Calculations on L12 Fe3Ga (space group No. 221) (-1% biaxial strain in the (001) plane) with GGA-PBEsol (remark: without LO-TO splitting) yield a highest phonon wavenumber at q = 0 (without LO–TO splitting) of 306 1/cm.
Calculations on RbNaLi2Se2 (space group P4mm) with r²SCAN yield a formation energy per atom of -1.4 eV/atom.
Calculations on SrPdAl3 (space group No. 107) (+3.38% shear strain between [001] and [110]) with r²SCAN yield a mean nearest-neighbour distance of 2.679 Å, a minimum first-shell distance around Al of 2.531 Å and a distance from aluminum to the furthest atom in its first coordination sphere of 3.111 Å.
Calculations on PtAg5 (space group No. 65) with EAM (force field) yield a bulk modulus B of 119 GPa.
Calculations on La2Zn2AsSbO2 (space group P4mm) (+0.8% biaxial strain in the (001) plane) with MACE-MPA-0 (machine-learned potential) (remark: without LO-TO splitting) yield a highest phonon wavenumber at q = 0 (without LO–TO splitting) of 414 1/cm.
With GGA-PBEsol, we obtain for Hf3Au6Zn2Ga (space group No. 71) (on the lattice of Hf3Rh6Zn2Ga) (remark: without LO-TO splitting) a highest phonon wavenumber at q = 0 (without LO–TO splitting) of 213 1/cm.
Calculations on Ni9InSb2 (space group No. 164) with PET-OMat-S (machine-learned potential) yield a transverse wave speed c_T in a polycrystalline solid of 2.717 km s⁻¹ and a Θ_D (elastic) of 386.2 K.
Calculations on MnAl12 (space group No. 204) with PBEsol+SOC yield a density of electronic states g(E) within roughly 0.4 eV on either side of the Fermi level of 0.297 states/eV per atom.
Calculations on LiAgPb2Br6 (space group No. 146) with SCAN (remark: doubtful) yield a reciprocal of the direction-averaged inverse hole effective mass of 2.760 m_e.
Calculations on GaAl3PSb3 (space group No. 8) with HSE12s yield a calculated smallest direct gap of 1.125 eV and a reciprocal of the direction-averaged inverse hole effective mass of 0.205 m_e.
Calculations on Ba2Li3Ge (space group R-3m) (on the lattice of Ba2Mg3Ge) with HSE yield a calculated energy gap of 0.0 eV.
With PET-OMAD-S (machine-learned potential), we obtain for BeCd3S4 (space group I-42m) a cell volume per atom of 22 A^3/atom.
With r2SCAN+D3(BJ), we obtain for RbCa2Cl5 (space group Immm) an ε(0) of 7.
Calculations on PdS2F (space group No. 20) with SevenNet-0 (machine-learned potential) yield a formation energy per atom of -0.5 eV/atom.
With LDA, we obtain for MgZr2Pd3 (space group No. 123) a formation energy per atom of -0.7 eV/atom.
Calculations on delafossite PdCoO2 (space group R-3m) (+3.6% shear strain between [11-20] and [0001]) with LDA+U yield a calculated energy gap of 0.0 eV. As measured, unstrained PdCoO2 (R-3m) has a band gap of 0 eV (a metal, no gap).